Calculations on InGaSeTe2 in R3m with rVV10 yield a formation energy from the elements of -0.23 eV atom⁻¹.

With MACE-MPA-0 (machine-learned potential), we obtain for Mn2Fe2Co10NiPd in I4/mmm (+2% biaxial strain in the (001) plane) a volume of 11.7 Å³ per atom.

Calculations on In2GaNAs2 in Imm2 with PW91 (remark: doubtful: it includes the strain energy of another functional's geometry) yield a formation energy from the elements of 0.01 eV atom⁻¹.

With MACE-MPA-0 (machine-learned potential), we obtain for Fe4CoPtNi2 in P4/mmm a volume of 12.5 Å³ per atom.

Calculations on AlBN2 in P3m1 (at 4 GPa) with DFT (PBEsol) yield an effective mass of electrons of 0.49 mₑ.

With DFT (PBE), we obtain for ZnZrH6 in R-3m a volume of 7.0 Å³ per atom.

Experiment gives NaWO3 (Pm-3m) a volume of 11.41 Å³/atom (diffraction). With CHGNet 0.3.0 (machine-learned potential), we obtain for cubic NaWO3 a volume of 12.5 Å³ per atom.

Calculations on a sheet of YCl3 with DFT (PBE) yield an ionization potential (IP) of 8.31 eV.

Calculations on Sc2GaAlO6 in Cm with DFT (PBEsol) yield a calculated VBM–CBM gap of 2.87 eV.

Calculations on Cd4Zn4STe7 in Cm with DFT (PBE) yield a lattice parameter along the a axis of 19.38 angstrom, a unit-cell parameter b of 4.454 angstrom, a c lattice constant of 14.90 angstrom, a density of 5.410 g/cm^3, an average distance from each atom to its closest neighbor of 2.658 angstrom and an interaxial angle β in the conventional cell of 128.6 deg.

Calculations on LaScNb2O8 in I-4 (-3% uniaxial strain along [001]) with DFT (PBEsol) yield an average transverse strain of 0.717 %.

With DFT (PBEsol), we obtain for ordered LiTa0.5Nb0.5O3 in Amm2 (-0.75% biaxial strain in the (100) plane) an E_strained − E_unstrained of 0.781 meV per atom and a mean biaxial stress (tension positive) of -0.874 GPa.

With GFN1-xTB (tight binding), we obtain for fluorite-type CoSi2 in Fm-3m (-1.2% uniaxial strain along [111]) an E_strained − E_unstrained of 0.881 meV per atom and a longitudinal stress in uniaxial tension (+) or compression (−) of -1.879 GPa.

Calculations on K3CoF6 in Fm-3m with DFT (PBE) yield a net spin moment of 0.40 μB per atom.

With DFT (PBE), we obtain for ordered Ga0.5Al0.5P0.25As0.75 in Cm a calculated VBM–CBM gap of 1.07 eV.

Calculations on LiCuH2 in P4/mmm with PET-MAD-S 1.6 (machine-learned potential) yield a lowest ω_opt(Γ) (< 0 if imaginary) of -65.96 1/cm.